DFT results

With LDA, we obtain for AgO (P42/mmc) (+1.5% biaxial strain in the (001) plane, other dimensions held) a density of states within about 0.2 eV of the Fermi level of 0.439 states/eV per atom, a mean Fermi velocity of 3.634 10⁵ m/s, an energy relative to the unstrained cell of 4.907 meV/atom and a mean in-plane stress, positive in tension of 3.750 GPa.

Calculations on AuTe2Cl (Cmcm) (at 1 GPa) with PBEsol (remark: doubtful) yield a density of states within about 0.2 eV of the Fermi level of 0.091 states/eV per atom.

When PdFe (P4/mmm) is measured, the ordered moment is 3.01 μB (for Fe, extrapolated from room temperature to 0 K, by neutron diffraction). With PBEsol, we obtain for trigonal Pd-Fe compound PdFe (No. 164) a density of states within about 0.2 eV of the Fermi level of 1.025 states/eV per atom, a mean Fermi velocity of 2.943 10⁵ m/s, a spin polarisation near the Fermi level of -67.94 % and a largest spin moment on one atom of 2.796 μB.

Calculations on YNiC2 (Amm2) (-3% biaxial strain in the (001) plane) with LAK yield a density of states within about 0.2 eV of the Fermi level of 0.317 states/eV per atom, a mean Fermi velocity of 3.592 10⁵ m/s, an energy relative to the unstrained cell of 22.00 meV/atom and a mean in-plane stress, positive in tension of -9.857 GPa.

Calculations on TiP (Fm-3m) with PBE yield a density of states within about 0.2 eV of the Fermi level of 0.628 states/eV per atom and a mean Fermi velocity of 5.231 10⁵ m/s.

With r2SCAN, we obtain for orthorhombic Ti-Ta-Ru-Pt compound TiTaRuPt (No. 47) a density of states within about 0.2 eV of the Fermi level of 0.908 states/eV per atom and a mean Fermi velocity of 4.533 10⁵ m/s.

Calculations on hexagonal SnMoSe4 (tin molybdenum selenide) (No. 187) with LDA yield a density of states within about 0.2 eV of the Fermi level of 0.340 states/eV per atom.

With r2SCAN, we obtain for tetragonal Na2Mn2AsBi (No. 99) a density of states within about 0.2 eV of the Fermi level of 0.442 states/eV per atom, a spin polarisation near the Fermi level of -38.86 % and a largest spin moment on one atom of 3.971 μB.

Calculations on TaVSe5 (I4mm) (at 3 GPa) with PBEsol yield a density of states within about 0.2 eV of the Fermi level of 0.621 states/eV per atom.

With PBEsol, we obtain for orthorhombic TiVSi4 (titanium vanadium silicide) (No. 22) ((100) biaxial strain, ε = +1%) a density of states within about 0.2 eV of the Fermi level of 0.345 states/eV per atom, an energy relative to the unstrained cell of 3.409 meV/atom and a mean in-plane stress, positive in tension of 3.968 GPa.

Calculations on cubic strontium molybdate(IV) with revTPSS yield a density of states within about 0.2 eV of the Fermi level of 0.368 states/eV per atom.

With WC, we obtain for hexagonal molybdenum phosphide a density of states within about 0.2 eV of the Fermi level of 0.388 states/eV per atom and a mean Fermi velocity of 6.251 10⁵ m/s.

Calculations on NiPd (P-6m2) (on the lattice of NiCu) with PBE yield a density of states within about 0.2 eV of the Fermi level of 1.665 states/eV per atom, a mean Fermi velocity of 2.550 10⁵ m/s, a spin polarisation near the Fermi level of -75.28 % and a largest spin moment on one atom of 0.778 μB.

Calculations on orthorhombic IrWO5 (iridium tungsten oxide) (No. 38) ((001) biaxial strain, ε = -0.8%) with PBE yield a density of states within about 0.2 eV of the Fermi level of 0.246 states/eV per atom, a largest spin moment on one atom of 0.000 μB, an energy relative to the unstrained cell of 3.249 meV/atom and a mean in-plane stress, positive in tension of -4.645 GPa.

With PBE, we obtain for orthorhombic TaSiC2 (No. 25) a density of states within about 0.2 eV of the Fermi level of 0.357 states/eV per atom.

Calculations on AlB2-type WB2 (P6/mmm) with r2SCAN yield a density of states within about 0.2 eV of the Fermi level of 0.443 states/eV per atom and a mean Fermi velocity of 7.618 10⁵ m/s.

With PBE, we obtain for orthorhombic PtAuGe2 (platinum gold germanide) (No. 58) a density of states within about 0.2 eV of the Fermi level of 0.362 states/eV per atom.

With LDA, we obtain for tetragonal Pb2BiNbO6 (lead bismuth niobium oxide) (No. 123) (external pressure of 6 GPa) a density of states within about 0.2 eV of the Fermi level of 0.235 states/eV per atom.

With r2SCAN, we obtain for rhombohedral lithium osmate (No. 167) ((0001) biaxial strain, ε = +3%) a density of states within about 0.2 eV of the Fermi level of 0.510 states/eV per atom, an energy relative to the unstrained cell of 15.78 meV/atom and a mean in-plane stress, positive in tension of 8.451 GPa.

Calculations on cubic Fe4P (iron phosphide) (No. 221) with LDA yield a density of states within about 0.2 eV of the Fermi level of 1.307 states/eV per atom, a spin polarisation near the Fermi level of -41.88 % and a largest spin moment on one atom of 3.005 μB.

With LDA, we obtain for B2 silver fluoride ((001) biaxial strain, ε = +1%) (remark: doubtful) a density of states within about 0.2 eV of the Fermi level of 0.148 states/eV per atom.

Calculations on trigonal Pt-Pd compound PtPd2 (No. 164) with PBE yield a density of states within about 0.2 eV of the Fermi level of 1.929 states/eV per atom and a mean Fermi velocity of 3.109 10⁵ m/s.

Calculations on AlB2-type niobium diboride with LDA+SOC yield a density of states within about 0.2 eV of the Fermi level of 0.345 states/eV per atom and a mean Fermi velocity of 8.109 10⁵ m/s.

Calculations on a freestanding sheet of Mg3CuCl8 (magnesium copper chloride) (in-plane ε_xx = ε_yy = +1.6%) with PBE yield a density of states within about 0.2 eV of the Fermi level of 0.367 states/eV per atom, a spin polarisation near the Fermi level of -98.32 %, a largest spin moment on one atom of 0.526 μB, an energy relative to the unstrained cell of 2.343 meV/atom and a mean in-plane stress, positive in tension of 0.719 N/m.

With r²SCAN+rVV10, we obtain for orthorhombic Ti-Zn-Sn compound Ti2ZnSn (No. 47) (external pressure of 4.5 GPa) a density of states within about 0.2 eV of the Fermi level of 0.646 states/eV per atom and a mean Fermi velocity of 3.696 10⁵ m/s.

With PBE, we obtain for tetragonal PbGe (lead germanide) (No. 119) (in the PbSn lattice) a density of states within about 0.2 eV of the Fermi level of 0.682 states/eV per atom and a mean Fermi velocity of 9.900 10⁵ m/s.

Experimentally, ZnSe (F-43m) has a shear modulus of 29.1 GPa and a Young's modulus of 70 GPa (CVD material). Calculations on rock-salt zinc selenide with PBEsol yield a density of states within about 0.2 eV of the Fermi level of 0.294 states/eV per atom, a mean Fermi velocity of 4.976 10⁵ m/s, a shear modulus (Hill average) of 38.69 GPa, a Young's modulus (Hill average) of 100.4 GPa, an elastic constant C11 of 140.4 GPa and an elastic constant C12 of 53.78 GPa.

With PBE, we obtain for rhombohedral Ta3Mo3ZnGe (tantalum molybdenum zinc germanide) (No. 146) (uniaxial strain ε = +1.6% along [0001]) a density of states within about 0.2 eV of the Fermi level of 0.816 states/eV per atom, an energy relative to the unstrained cell of 2.616 meV/atom and a uniaxial stress, positive in tension of 3.184 GPa.

With PBEsol, we obtain for perovskite MoNaO3 (remark: doubtful) a density of states within about 0.2 eV of the Fermi level of 0.198 states/eV per atom.

Calculations on trigonal ordered W0.5Mo0.5N (No. 164) with r2SCAN yield a density of states within about 0.2 eV of the Fermi level of 0.416 states/eV per atom and a mean Fermi velocity of 7.682 10⁵ m/s.

Calculations on trigonal Mn-Fe-Pt compound MnFePt (No. 156) with PW91 (remark: not the ground state) yield a density of states within about 0.2 eV of the Fermi level of 1.014 states/eV per atom, a mean Fermi velocity of 3.021 10⁵ m/s, a spin polarisation near the Fermi level of 18.08 % and a largest spin moment on one atom of 3.072 μB.

Calculations on hexagonal NbWS4 (niobium tungsten sulfide) (No. 187) ((0001) biaxial strain, ε = +1%) with optB86b-vdW yield a density of states within about 0.2 eV of the Fermi level of 0.438 states/eV per atom.